DFT results

## SrCd2Sb2 (P-3m1)
r²SCAN+rVV10 results
magnetic moment: 0.00 μB per atom

## Ti2Cu3Al (P63/mmc)
r2SCAN meta-GGA results
bulk modulus: 140 GPa

## triclinic Ti2WO6 (P-1)
r²SCAN+U results
largest atomic moment: 0.82 μB
magnetisation: 0.00 T
lead of parallel spins over the best other order: -12 meV per magnetic atom

## hexagonal LiZr2S3 (P63/mmc)
r2SCAN meta-GGA results
remark: the magnetic order is undecided
largest atomic moment: 0.12 μB
magnetisation: 0.06 T
size of the spin polarisation at Fermi level: 38 %
lead of parallel spins over the best other order: 3 meV per magnetic atom

## orthorhombic ordered Sc0.6In0.4N (Pnma)
r2SCAN meta-GGA results
density: 5.66 g/cm³
energy above competing phases: 189 meV/atom
cohesive energy: 5.24 eV/atom

## monoclinic BiTi2O6 (C2/c)
r²SCAN+rVV10 results
volume: 12.3 Å³ per atom

## triclinic WMoO5 (P-1)
r²SCAN+rVV10 results
density: 7.29 g/cm³
energy above competing phases: 11 meV/atom
cohesive energy: 6.34 eV/atom
states at Fermi level: 0.09 per eV per atom

## monoclinic KTlBiF6 (P21/c), start: HSE06
derived from G0W0@HSE06 results
widening of HSE06's gap by G0W0: 2.38 eV

## monoclinic V3Fe5Zn2 (Cm)
r2SCAN meta-GGA results
density: 7.41 g/cm³
energy above competing phases: 60 meV/atom
cohesive energy: 4.09 eV/atom
states at Fermi level: 0.44 per eV per atom

## monoclinic PtSi2P4 (P2/m)
r²SCAN+rVV10 results
volume: 18.9 Å³ per atom

## rhombohedral MgGa2TiO6 (R-3)
r2SCAN meta-GGA results
theoretical band gap: 2.72 eV

## cubic lanthanum phosphate (P213)
r2SCAN meta-GGA results
theoretical least direct gap: 5.14 eV
measured: LaPO4 (P21/c): optical gap 8.0 eV (host exciton creation energy near 10 K)

## monoclinic U2TiC2 (C2/m)
r2SCAN meta-GGA results
volume: 14.4 Å³ per atom

## orthorhombic Ti4CuO2 (Cmcm)
r2SCAN meta-GGA results
bulk modulus: 193 GPa

## triclinic Hg2OS (P1)
r²SCAN+rVV10 results
density: 8.95 g/cm³
energy above competing phases: 14 meV/atom
cohesive energy: 2.40 eV/atom
states at Fermi level: 0.05 per eV per atom

## orthorhombic LiBa3RuNb4O15 (Pmc21)
PBEsol+DMFT at 600 K, paramagnetic results
mass enhancement by DMFT: 1.71
electronic heat capacity coefficient γ by DMFT, per formula unit: 10.6 mJ/(mol K²)
largest instantaneous local moment along one axis by DMFT: 1.39 μB
paramagnet's largest lasting local moment along one axis by DMFT: 0.45 μB
paramagnet's gap by DMFT: 0.0 eV

## cubic CuV2Se4 (Fd-3m)
r2SCAN meta-GGA results
magnetic moment: 0.44 μB per atom

## tetragonal Fe2Pd3CuAl6(111) slab (P4/mmm)
r2SCAN meta-GGA results
surface energy: 1.68 J/m²

## trigonal SrScBrO6 (P312)
r2SCAN meta-GGA results
formation energy: -1.58 eV per atom

## triclinic BaLaCoRuO6 (P-1)
PBEsol+DMFT at 600 K results
magnetic ions' share of the states at the poorer edge of that gap: 36 %

## Co3SiC (Cmcm)
DFT (PBEsol) results
bulk modulus: 251 GPa

## LaTi4Pd2 (I41/amd)
r2SCAN meta-GGA results
volume: 19.6 Å³ per atom

## tetragonal MgTaO (P4/nmm)
r2SCAN meta-GGA results
volume: 12.5 Å³ per atom

## orthorhombic Ba2Al2Te5 (Pbca)
r2SCAN meta-GGA results
magnetic moment: 0.00 μB per atom